First-principles data

Task: estimate the LDA result for zincblende ZnO.
Answer: volume 11 Å³/atom
As measured, ZnO (P63mc) has a volume of 11.80 Å³/atom (diffraction).

Q: What does LDA give for CaAuB [P-6m2]?
A: The volume is 17 Å³/atom.

Task: estimate the optB88-vdW result for CsCaP (cesium calcium phosphide) [No. 129] ((001) biaxial strain, ε = +0.5%).
Answer: volume 35 Å³/atom

Q: What does r2SCAN give for intermetallic Ti4NiCu [No. 123]?
A: The volume is 15 Å³/atom.

Q: What does r2SCAN+D3(BJ) give for MgTl2Se4 [R-3m]?
A: The volume is 28 Å³/atom.

Q: What does N12 give for kagome-staircase Ni3V2O8?
A: The volume is 10 Å³/atom.
When it is measured, the volume is 10.70 Å³/atom (diffraction).

Q: What does r2SCAN give for SbNO [No. 9] ((001) biaxial strain, ε = +1%)?
A: The volume is 20 Å³/atom.

Q: What does SCAN give for KYS2 [P-3m1]?
A: The volume is 26 Å³/atom.
Measurements on KYS2 (R-3m) find a volume of 25.54 Å³/atom (293 K, diffraction).